At the MACE-MPA-0 (machine-learned potential) level, TaGe2 [P6222] (+0.75% shear strain between [0001] and [1-100]) (remark: without LO-TO splitting) shows a maximum zone-center phonon frequency (no LO-TO splitting) of 238 cm-1. According to HSE06, Zn₂TiPbO₆ [R3] has an average volume per atom of 11.2 Å^3/atom. At the HSE06 level, BaOsO3 [Pm-3m] (at 16 GPa) shows an average volume per atom of 11.9 Å^3/atom. According to r2SCAN, Na₂MgTiTe₄ [P2/m] has a crystal density of 4.684 g/cm^3, a mean nearest-neighbor separation of 2.931 Å, a lattice constant a of 7.290 Å, a b of 4.098 Å, a unit-cell parameter c of 7.813 Å and an angle β between the conventional lattice vectors a and c of 107.3 deg. At the r2SCAN level, MgZrIrCo [F4̄3m] shows a lattice constant a of 6.279 Å, a crystal density of 9.840 g/cm^3 and a mean nearest-neighbor separation of 2.719 Å. At the GFN1-xTB (tight binding) level, In5AlP4As2 [P3m1] shows a softest optical mode frequency at q = 0 (negative if unstable) of 23.20 cm-1. According to HSE06, GaAl₃As₂PSb [Cm] has an average volume per atom of 23.8 Å^3/atom. At the PBEsol level, B₇NAs₆ [R3] shows a formation energy of -0.03 eV/atom. At the PBEsol level, LaPtSi₂ [R3̄m] shows a formation energy of -1.01 eV/atom. At the SG4 level, FrRbSeS3 [Cm] shows an average volume per atom of 30.7 Å^3/atom. According to PET-OMat-S (machine-learned potential), Ti₂Nb₃CN₄ [P6̄m2] has an elastic tensor component C44 of 82.84 GPa and a Poisson's ratio from the Hill-averaged bulk and shear moduli of 0.281. At the vdW-DF2 level, Si₇C [Pmm2] shows an average volume per atom of 18.4 Å^3/atom. According to r2SCAN, Ba₆SrCa₂Zn₃ [Cmm2] (-1.5% biaxial strain in the (001) plane) has a DOS within ~0.4 eV of E_F of 1.107 states/eV per atom, a strain energy of 1.819 meV per atom and an average in-plane stress (tensile positive) of -0.500 GPa. At the HSE06 level, AcTlSe₂ [R3̄m] shows a calculated direct band gap of 2.454 eV. According to r2SCAN+SOC, SnTiSe₂Te₂ [P3m1] (remark: doubtful: it includes the strain energy of another functional's geometry) has a formation energy of -0.63 eV/atom. According to r2SCAN, Ag₂MnPbSe₄ [I4̄2m] has a formation energy of -0.38 eV/atom. At the SG4 level, GeSi7C2 [R3m] (at 2 GPa) shows a calculated bandgap energy of 0.00 eV. At the PBEsol+SOC level, SrCo₂GeP [I4mm] shows a DOS within ~0.2 eV of E_F of 0.572 states/eV per atom. At the PBEsol level, ScGe₂SbSe₅ [Cm] shows a bulk modulus of 47 GPa. According to PET-OMat-S (machine-learned potential), Zr₃Ti₃Ge₂Si [P6̄2m] has a bulk modulus of 126 GPa. According to N12, KTlInTaSe4 [I222] has an average volume per atom of 31.1 Å^3/atom. According to PBEsol, SrCa₂N₂ [P3̄m1] has a Debye temperature Θ_D from the average sound velocity of 369.7 K. According to LDA, Ni3Sn-type MoRh₃ has an average volume per atom of 13.5 Å^3/atom. In experiments on it, the volume is 14.02 Å³/atom (diffraction). At the HSE12s level, YGa [Cmcm] shows a calculated bandgap energy of 0.00 eV.